DFT results

Cu₂ZnCl₆ (space group C2/m) / optB88-vdW / volume: 20 Å³ per atom
Ta₂CSi (space group Pmmn) / LDA (remark: doubtful: it includes the strain energy of another functional's geometry) / formation energy: -0.3 eV per atom
GaB₃N₂P₂ (space group Pmm2), pressure: 2 GPa / HSE06 / calculated band gap: 1.1 eV
Ge3Si3N8 (space group Pm), -1% uniaxial strain along [001] / PET-OMAD-S+D3(BJ) (machine-learned potential) / energy relative to the unstrained cell: 0.772 meV/atom / uniaxial stress, positive in tension: -2.205 GPa
zinc-blende AlAs (space group F-43m) / LDA / volume: 23 Å³ per atom [experiment: volume = 22.67 Å³/atom (diffraction)]
SiBr4 (space group P21/c), +1.5% uniaxial strain along [001] / r²SCAN+rVV10 / hole mass (harmonic mean over directions): 2.312 m_e
LuFeSi2 (space group Pnma) / PBE / net magnetic moment: 0.0 μB per atom
ZrCoBi (space group F4̄3m), [110] axis strained uniaxially by +0.75% / r2SCAN / energy relative to the unstrained cell: 0.533 meV/atom / uniaxial stress, positive in tension: 1.215 GPa
ordered In₀.₁₂₅Ga₀.₆₂₅Al₀.₂₅P (space group Cm) / GFN1-xTB (tight binding) / shear modulus (Hill average): 37.41 GPa / Young's modulus (Hill average): 95.37 GPa
CaGaGeH (space group P3m1) / PBE / lattice constant a: 4.155 Å / lattice constant c: 4.792 Å / density: 4.251 g/cm³ / shortest distance from Ca to its first shell of neighbours: 2.422 Å / longest distance from Ca to its first shell of neighbours: 2.422 Å [experiment: a = 4.151, c = 4.8 Å (diffraction)]
ordered Sn₀.₅Si₀.₅O₂ (space group P2), [010] axis strained uniaxially by +1.5% / HSE06@PBE / calculated band gap: 4.6 eV
AuCu3Sn4 (space group P2/m), at 4.5 GPa / PET-OMAD-S (machine-learned potential) / volume: 18 Å³ per atom
FeCr2Se4 (space group C2/m), +3% biaxial strain in the (010) plane, other dimensions held / r2SCAN / density of states within about 0.2 eV of the Fermi level: 0.892 states/eV per atom / energy relative to the unstrained cell: 19.90 meV/atom / mean in-plane stress, positive in tension: 6.044 GPa
chalcopyrite copper indium sulfide, +1% (001) biaxial strain / PBE / energy relative to the unstrained cell: 0.761 meV/atom / mean in-plane stress, positive in tension: 0.665 GPa
ordered Al₀.₅InGa₀.₅O₃ (space group R3), at the lattice parameters of ScIn₂GaO₆ / r²SCANh / calculated band gap: 2.8 eV
KAuSeO₆ (space group P312), pressure: 12 GPa / PET-OMat-S (machine-learned potential) / volume: 13 Å³ per atom
NbWS₂Se₂, nanosheet / GFN1-xTB (tight binding) / density of states within about 0.2 eV of the Fermi level: 0.745 states/eV per atom
AgNiAl₂ (space group P6̄m2) / LDA (remark: doubtful) / density of states within about 0.2 eV of the Fermi level: 0.338 states/eV per atom
ordered Mg₀.₅Cd₀.₂₅Zn₀.₂₅O (space group P3m1), pressure: 3 GPa / PBE+U (remark: doubtful) / static dielectric constant: 8
GeBi₂S₄, nanosheet / PBE (remark: doubtful) / work function: 6.2 eV
Al₂NP (space group P3m1) / PET-OMat-S (machine-learned potential) / lowest optical phonon at the zone centre (negative if imaginary): 58.06 cm⁻¹
PtAs2 (space group Pa-3) / PBE+D3(BJ) / volume: 18 Å³ per atom [experiment: volume = 17.71 Å³/atom (diffraction)]
Ni₂CoSn (space group F4̄3m) / WC (remark: not the ground state) / formation energy: 0.0 eV per atom
L10 TiGa, +1.6% (001) biaxial strain / SevenNet-0 (machine-learned potential) / energy relative to the unstrained cell: 2.631 meV/atom / mean in-plane stress, positive in tension: 1.540 GPa